{"compound": "Ga1 Mg1 Zn1", "space_group": "No. 194", "method": "GGA-PBEsol", "average DOS within approximately ±0.2 eV of the Fermi level [states/eV per atom]": 0.306, "orientationally averaged unscreened plasma frequency [eV]": 8.502, "bare in-plane plasma frequency ω_p,ab [eV]": 7.647, "ħω_p,c [eV]": 9.995, "ρ × λ (directional average) [10⁻¹⁶ Ω m²]": 8.477, "ρλ perpendicular to the c-axis [10⁻¹⁶ Ω m²]": 9.817}
{"compound": "CaSiAs2", "space_group": "I-42d", "method": "r²SCAN", "V/N [A^3/atom]": 24}
{"compound": "SiTe2", "space_group": "Ibam", "method": "HLE17", "calculated direct gap E_g,dir [eV]": 0.941}
{"compound": "V4Rh4Ga2BiSb", "space_group": "I-4", "method": "GGA-PBEsol", "remark": "without LO-TO splitting", "highest Γ-point phonon frequency [cm-1]": 277}
{"compound": "MAX-phase Mo₂GaC", "system": "biaxially strained by +1% in the (0001) plane", "method": "LDA", "V/N [A^3/atom]": 13}
{"compound": "Ba2 Mg3 Si1", "space_group": "No. 166", "method": "GGA-PBEsol", "average DOS within approximately ±0.2 eV of the Fermi level [states/eV per atom]": 0.666, "G_H [GPa]": 19.52, "E_VRH [GPa]": 48.55, "C11 [GPa]": 59.49, "C12 [GPa]": 21.94, "C13 [GPa]": 17.27}
{"compound": "Cd1 Hg1 Se3 Zn1", "space_group": "No. 9", "system": "-1% uniaxial strain parallel to [010]", "method": "TPSSh", "calculated band gap E_g [eV]": 1.0}
{"compound": "Ga1 Hf2 N1", "space_group": "No. 160", "system": "external pressure of 10 GPa", "method": "HISS+SOC", "V/N [A^3/atom]": 15}
{"compound": "Mg7 S2 Se3 Te2", "space_group": "No. 160", "system": "biaxially strained by +2% in the (0001) plane", "method": "HSE", "calculated direct gap E_g,dir [eV]": 2.333}
{"compound": "Ru4Ni2AlIn5", "space_group": "I4/mmm", "method": "GGA-PBEsol", "bulk modulus K [GPa]": 172}
{"compound": "Cu2ZnSiO4", "space_group": "C2/m", "method": "BEEF-vdW", "remark": "doubtful", "hole effective mass (harmonic mean over directions) [m_e]": 2.315}
{"compound": "orthorhombic MgSiN₂", "space_group": "No. 33", "system": "biaxially strained by +0.8% in the (001) plane", "method": "r²SCAN", "total energy per atom referenced to zero strain [meV per atom]": 1.756, "⟨σ_∥⟩ (tension positive) [GPa]": 3.274}
{"compound": "F1 O1 Sb1", "space_group": "No. 4", "method": "SevenNet-l3i5+D3(BJ) (machine-learned potential)", "V/N [A^3/atom]": 17, "expt.": "F1 O1 Sb1 (Pnma): volume 16.62 Å³/atom (diffraction)"}
{"compound": "Cu1 In1 S4 Si1", "space_group": "No. 82", "method": "r2SCAN+D4", "static dielectric constant κ": 9}
{"compound": "Be1 Se4 Te1 Zn4", "space_group": "No. 44", "method": "HSE", "calculated direct gap E_g,dir [eV]": 2.308}
{"compound": "BeMgSe2", "space_group": "P-4m2", "method": "r²SCAN", "remark": "without LO-TO splitting", "highest Γ-point phonon frequency [cm-1]": 507}
{"compound": "MgMoN2", "space_group": "P63/mmc", "system": "+1.6% biaxial strain in the (11-20) plane", "method": "HSE", "calculated band gap E_g [eV]": 1.3}
{"compound": "zinc-blende CdS", "space_group": "F-43m", "system": "-1% uniaxial strain along [001]", "method": "r²SCAN", "calculated direct gap E_g,dir [eV]": 1.508, "expt.": "unstrained CdS (cubic, F-43m): band gap 2.48 eV"}
{"compound": "Al2 As3 Ga4 P3", "space_group": "No. 156", "method": "r²SCAN", "wavenumber of the lowest-lying optical phonon at the Brillouin zone centre (negative if imaginary) [cm-1]": 45.44, "lattice thermal conductivity at 300 K, averaged over x, y and z [W/m-K]": 40.58, "κ_ph(300 K) perpendicular to the c axis [W/m-K]": 47.13, "κ_l,avg (300 K, no isotope scattering) [W/m-K]": 41.62}
{"compound": "FePb3SeTe3", "space_group": "R3m", "method": "HSE", "remark": "not the ground state", "net spin moment [μB/atom]": 0.5}
{"compound": "Ge3 S5 Se1", "space_group": "No. 8", "system": "biaxially strained by +1% in the (001) plane", "method": "r2SCAN+rVV10", "V/N [A^3/atom]": 21}
{"compound": "SrCaAsCl", "space_group": "R3m", "method": "PET-OMat-S (machine-learned potential)", "remark": "without LO-TO splitting", "highest Γ-point phonon frequency [cm-1]": 203}
{"compound": "Cu3 Ni1", "space_group": "No. 221", "system": "using the NiPt₃ cell parameters", "method": "HSE", "remark": "doubtful; without LO-TO splitting", "highest Γ-point phonon frequency [cm-1]": 146}
{"compound": "ordered In₀.₅Ga₀.₅Sn", "space_group": "No. 123", "method": "r²SCAN", "unit-cell parameter a [Å]": 3.373, "lattice parameter c [Å]": 8.755, "mass density [g/cm^3]": 7.034, "mean nearest-neighbor separation [Å]": 3.158}